First-principles data

With DFT (PBE), we obtain for CsCl-type TiRu ((001) plane strained biaxially by -0.5%) (remark: without LO-TO splitting) an ω_max(Γ) of 221 1/cm.
Calculations on SrSnGe in P-6m2, no. 187 with DFT (PBE) (remark: without LO-TO splitting) yield an ω_max(Γ) of 162 1/cm.
Calculations on zinc-blende AlAs in F-43m (+4.5% uniaxial strain along [001], other dimensions held) with SevenNet-0 (machine-learned potential) (remark: without LO-TO splitting) yield an ω_max(Γ) of 277 1/cm. Experiment gives unstrained AlAs (zinc blende, F-43m) a highest zone-centre phonon of 363 cm⁻¹ (Raman).
With PET-OMAD-S (machine-learned potential), we obtain for Heusler ScAg2In (remark: without LO-TO splitting) an ω_max(Γ) of 201 1/cm.
Calculations on arsenopyrite (iron arsenic sulfide) with PET-OMAD-S (machine-learned potential) (remark: without LO-TO splitting) yield an ω_max(Γ) of 460 1/cm.
Calculations on ZrWN in P4/nmm with DFT (PBEsol) (remark: without LO-TO splitting) yield an ω_max(Γ) of 454 1/cm.
Calculations on LuBi2O4Cl in P4/mmm with DFT (PBEsol) (remark: without LO-TO splitting) yield an ω_max(Γ) of 543 1/cm.
Calculations on TiRhAl2 in P-6m2 with DFT (PBEsol) (remark: without LO-TO splitting) yield an ω_max(Γ) of 347 1/cm.
With PET-OMAD-S (machine-learned potential), we obtain for TaNbC2 in R-3m, no. 166 (remark: without LO-TO splitting) an ω_max(Γ) of 679 1/cm.
With DFT (PBEsol), we obtain for Ti2AgAl in I4/mmm, no. 139 (remark: without LO-TO splitting) an ω_max(Γ) of 325 1/cm.
With GFN1-xTB (tight binding), we obtain for diamond (carbon) (uniaxial ε_[001] = +1.6%, ε⊥ = 0) (remark: without LO-TO splitting) an ω_max(Γ) of 1300 1/cm. When unstrained C (diamond, Fd-3m) is measured, the highest zone-centre phonon is 1332 cm⁻¹ (single crystal, Raman).
Calculations on ZrTi2NbN4 in P4mm, no. 99 with r2SCAN meta-GGA (remark: without LO-TO splitting) yield an ω_max(Γ) of 606 1/cm.
With MACE-MPA-0 (machine-learned potential), we obtain for TiIrAl in I4mm, no. 107 (remark: without LO-TO splitting) an ω_max(Γ) of 323 1/cm.
With DFT (PBEsol), we obtain for rhombohedral BaTiO3 in R3m (remark: without LO-TO splitting) an ω_max(Γ) of 512 1/cm. Experiment gives it a highest zone-centre phonon of 522 cm⁻¹ (single crystal, Raman scattering).
Calculations on thallium iodide in Fm-3m, no. 225 with DFT (PBE) (remark: without LO-TO splitting) yield an ω_max(Γ) of 41 1/cm. In the lab, TlI (CsCl type, Pm-3m) shows a zone-centre TO phonon of 53 cm⁻¹ (infrared absorption).
With DFT (PBEsol), we obtain for CuZnP in F-43m, no. 216 (remark: without LO-TO splitting) an ω_max(Γ) of 223 1/cm.
Calculations on RhNiAg2 in P4/mmm, no. 123 with MACE-MPA-0 (machine-learned potential) (remark: without LO-TO splitting) yield an ω_max(Γ) of 195 1/cm.
Calculations on NaCl-type strontium oxide with DFT (PBEsol) (remark: without LO-TO splitting) yield an ω_max(Γ) of 206 1/cm. Experimentally, it has a highest zone-centre phonon of 227 cm⁻¹ (infrared dielectric response).
With DFT (PBEsol), we obtain for HfZrCN in P3m1 (remark: without LO-TO splitting) an ω_max(Γ) of 699 1/cm.
With DFT (PBEsol), we obtain for RhCuAl2 in P4/mmm (remark: without LO-TO splitting) an ω_max(Γ) of 372 1/cm.
With PET-OMAD-S (machine-learned potential), we obtain for LiPd2Sn in Fm-3m (remark: without LO-TO splitting) an ω_max(Γ) of 358 1/cm.
Calculations on hexagonal La2O3 in P-3m1 (-2.4% uniaxial strain along [0001]) with DFT (PBEsol) (remark: without LO-TO splitting) yield an ω_max(Γ) of 443 1/cm. Experiment gives unstrained La2O3 (P-3m1) a highest zone-centre phonon of 408 cm⁻¹ (single crystal, Raman spectroscopy).
With r2SCAN meta-GGA, we obtain for Ag2CuAl in P3m1, no. 156 (remark: without LO-TO splitting) an ω_max(Γ) of 300 1/cm.
With PET-OMAD-S (machine-learned potential), we obtain for B1 magnesium selenide (remark: without LO-TO splitting) an ω_max(Γ) of 188 1/cm.